How well do first-principles methods describe Cr2ReO6 (P42/mnm)?

Volume: calculated: r2SCAN meta-GGA 10.21 Å³/atom; SevenNet-0 (machine-learned potential) 10.85 Å³/atom; r2SCAN+rVV10 10.14 Å³/atom; r2SCANh 10.17 Å³/atom; GGA-PBEsol 10.05 Å³/atom; CHGNet 0.3.0 (machine-learned potential) 10.83 Å³/atom; GGA-PBE 10.29 Å³/atom; PBE+U 10.8 Å³/atom; r2SCAN+U 10.27 Å³/atom | expt.: 10.22 Å³/atom (diffraction)
Lattice constant c: calculated: r2SCAN meta-GGA 9.012 Å; PBE+U 9.165 Å | expt.: 8.893 Å (powder diffraction); 8.917 Å (trirutile)
Lattice constant a: calculated: r2SCAN meta-GGA 4.517 Å; PBE+U 4.606 Å | expt.: 4.542 Å (trirutile)